Computed values

According to DFT (PBEsol), tetragonal In₄PN₂Sb [I-4, #82] has a volume of 21 Å³/atom.
According to HSE06+D3, Mo3WTe2S2Se4 [Pm] (4 + 4 superlattice) has a volume of 21 Å³/atom.
At the r²SCAN+SOC level, AgLaPd2Al2 [P-3m1] shows a volume of 19 Å³/atom.
At the SevenNet-l3i5 (machine-learned potential) level, tetragonal AlAgPd₂ [P4/mmm, #123] shows a volume of 16 Å³/atom.
At the HSE06 hybrid DFT level, orthorhombic AuLiS [Cmcm, #63] shows a volume of 23 Å³/atom. In the lab, AuLiS (Fddd) shows a volume of 18.69 Å³/atom (153 K, diffraction).
According to DFT-LDA, tetragonal RuO₂ [P4₂/mnm, #136] has a volume of 10 Å³/atom. As measured, it has a volume of 10.46 Å³/atom (diffraction).
According to MS-B86bl, TaSi [Pnma] has a volume of 15 Å³/atom.
At the r2SCAN meta-GGA level, Ga2SbAs [P3m1] (1 + 1 superlattice) shows a volume of 26 Å³/atom.
According to MACE-MPA-0 (machine-learned potential), trigonal NbTiC [P3m1, #156] (periodic 1/1 multilayer) has a volume of 14 Å³/atom.
According to DFT (PBEsol), orthorhombic VNbAl₂O₈ [Pmma, #51] (periodic 2/2 multilayer) has a volume of 12 Å³/atom.
At the TPSS level, orthorhombic GaLaSe₂ [Pmn2₁, #31] shows a volume of 25 Å³/atom.
At the rigid-ion Morse (force field) level, ZrTiO4 [Pmma] (2 + 2 superlattice) shows a volume of 12 Å³/atom.
At the PET-MAD-S 1.6 (machine-learned potential) level, tetragonal GaAlZn₂Y [P4/nmm, #129] (periodic 1/1 multilayer) shows a volume of 18 Å³/atom.
At the HSE06 hybrid DFT level, monoclinic TiGeO₄ [P2₁, #4] (periodic 2/2 multilayer) shows a volume of 20 Å³/atom.
At the DFT (PBEsol) level, orthorhombic Zn₂Sc₄SeS [Amm2, #38] (periodic 1/1 multilayer) shows a volume of 19 Å³/atom.
According to HSE06 hybrid DFT, Zr2CuAs2 [P63/mmc] has a volume of 18 Å³/atom.
According to MACE-MPA-0 (machine-learned potential), orthorhombic NiGe [Pnma, #62] has a volume of 14 Å³/atom. In experiments on it, the volume is 13.40 Å³/atom (diffraction).
According to DFT (PBEsol), monoclinic Sn₂Ni₂SrBa [P2₁/m, #11] (periodic 2/2 multilayer) has a volume of 25 Å³/atom.
At the r2SCAN meta-GGA level, cubic MgCa₃N [Pm-3m, #221] shows a volume of 25 Å³/atom.
At the DFT (PBEsol) level, tetragonal CaCl₂ shows a volume of 28 Å³/atom. Experimentally, CaCl2 (Pnnm) has a volume of 28.09 Å³/atom (diffraction).
According to DFT (PBEsol), rhombohedral Y₄C₂SeS [R3m, #160] (periodic 1/1 multilayer) has a volume of 19 Å³/atom.
According to r²SCAN+D3(BJ)+SOC, orthorhombic TiTaSi₄ [F222, #22] (periodic 1/1 multilayer) has a volume of 14 Å³/atom.
At the PET-OMat-S (machine-learned potential) level, tetragonal CoFeSc₄ [I422, #97] shows a volume of 19 Å³/atom.
According to PET-OMat-S (machine-learned potential), VCoGe2 [P4/nmm] has a volume of 14 Å³/atom.